Computed values

compound & space group & system & method & remark & result & experiment \\
\hline
AlB$_{6}$N$_{6}$Sb & Fmm2 & - & DFT-LDA & - & density of states within about 0.4 eV of the Fermi energy 0.102 states/eV per atom & - \\
Ru$_{9}$NbTaTi & P4mm & on the lattice of TiTaNbCo9 & DFT (PBE) & - & density of states within about 0.4 eV of the Fermi energy 0.884 states/eV per atom & - \\
AuO2 & Fd-3m & - & vdW-DF2 & doubtful & density of states within about 0.4 eV of the Fermi energy 1.017 states/eV per atom & - \\
LiInIr4O8 & F-43m & - & r2SCAN meta-GGA & doubtful & density of states within about 0.4 eV of the Fermi energy 0.183 states/eV per atom & - \\
Zn$_{13}$Fe & C2/m & - & r2SCAN+rVV10 & - & density of states within about 0.4 eV of the Fermi energy 0.278 states/eV per atom & - \\
scheelite-type CrYO$_{4}$ & - & -2% biaxial strain in the (001) plane & PW91 & - & density of states within about 0.4 eV of the Fermi energy 0.358 states/eV per atom; electron spin polarization in an energy window around E$_{F}$ 94.21 %; maximum local spin moment 0.905 μB & - \\
InZn$_{8}$Y$_{2}$Na & Pmm2 & - & DFT (PBE) & - & density of states within about 0.4 eV of the Fermi energy 0.503 states/eV per atom & - \\
V2TaMoP4 & P-6m2 & -3% biaxial strain in the (0001) plane & revPBE & - & density of states within about 0.4 eV of the Fermi energy 0.381 states/eV per atom & - \\
VTiNb$_{2}$O$_{8}$ & C2/m & +4.5% shear strain between [010] and [001] & r2SCAN+rVV10 & - & density of states within about 0.4 eV of the Fermi energy 0.332 states/eV per atom; electron spin polarization in an energy window around E$_{F}$ 59.01 %; maximum local spin moment 1.921 μB & - \\
Al$_{3}$Hf$_{3}$C$_{5}$ & P6$_{3}$/mmc & - & r2SCAN meta-GGA & - & density of states within about 0.4 eV of the Fermi energy 0.076 states/eV per atom & - \\
Zr4Nb2C3N3 & P-3m1 & +3.6% uniaxial strain along [11-20], other dimensions held & DFT (PBEsol) & - & density of states within about 0.4 eV of the Fermi energy 0.307 states/eV per atom; ΔE vs. the undeformed cell 22.13 meV per atom; longitudinal stress in uniaxial tension (+) or compression (−) 16.12 GPa & - \\
ZrNbO4 & C2/m & - & r2SCAN meta-GGA & - & density of states within about 0.4 eV of the Fermi energy 0.132 states/eV per atom & - \\
V$_{2}$Nd$_{2}$O$_{7}$ & Fd-3m & +1.5% biaxial strain in the (001) plane & DFT (PBEsol) & - & density of states within about 0.4 eV of the Fermi energy 1.307 states/eV per atom; electron spin polarization in an energy window around E$_{F}$ 99.01 %; maximum local spin moment 2.860 μB; average in-plane normal stress (+ tensile, − compressive) 4.766 GPa & - \\
WC & P6$_{3}$mc & - & DFT (PBEsol) & - & density of states within about 0.4 eV of the Fermi energy 0.527 states/eV per atom & - \\
PtTaSe$_{4}$ & C2/c & - & PBE+D3(BJ) & - & density of states within about 0.4 eV of the Fermi energy 0.502 states/eV per atom & - \\
Sn$_{2}$Si$_{4}$C$_{5}$Ge & Pm & +1% uniaxial strain along [100], other dimensions held & DFT-LDA & - & density of states within about 0.4 eV of the Fermi energy 0.086 states/eV per atom & - \\
Nb$_{2}$Ta$_{8}$C$_{5}$ & C2/m & - & WC & doubtful: the average over energy may be far from the value at the Fermi level itself, and can even change the other way & density of states within about 0.4 eV of the Fermi energy 0.327 states/eV per atom & - \\
Mo$_{2}$TiHfSi$_{8}$ & Pm & - & r2SCAN+rVV10 & - & density of states within about 0.4 eV of the Fermi energy 0.370 states/eV per atom & - \\
CrLaGe$_{3}$ & P6$_{3}$/mmc & spins alternating (10-10) planes & DFT (PBE) & - & density of states within about 0.4 eV of the Fermi energy 0.409 states/eV per atom; maximum local spin moment 1.537 μB; ΔE vs. ferromagnetic start 0.52 meV per Cr atom & CrLaGe3 (hexagonal BaNiO3-type, P63/mmc): ordered moment 1.25 μB (for Cr) \\
InAl5N3As3 & P3m1 & at 8 GPa & PBE+D3(BJ) & - & density of states within about 0.4 eV of the Fermi energy 0.261 states/eV per atom & - \\
Cu$_{2}$HgCa$_{3}$O$_{6}$ & P2/m & - & r2SCAN meta-GGA & - & density of states within about 0.4 eV of the Fermi energy 0.132 states/eV per atom & - \\
Sn$_{4}$AgFe$_{6}$ & R-3m & - & WC & - & density of states within about 0.4 eV of the Fermi energy 0.678 states/eV per atom; electron spin polarization in an energy window around E$_{F}$ -31.38 %; maximum local spin moment 2.099 μB & - \\
TaSi$_{2}$C$_{3}$ & P3m1 & +0.5% biaxial strain in the (11-20) plane & DFT (PBE) & - & density of states within about 0.4 eV of the Fermi energy 0.288 states/eV per atom; ΔE vs. the undeformed cell 0.829 meV per atom; average in-plane normal stress (+ tensile, − compressive) 2.287 GPa & - \\
Pt$_{8}$GeSi$_{3}$ & Pm & on the lattice of Ni8GeSi3 & r2SCAN meta-GGA & - & density of states within about 0.4 eV of the Fermi energy 0.259 states/eV per atom & - \\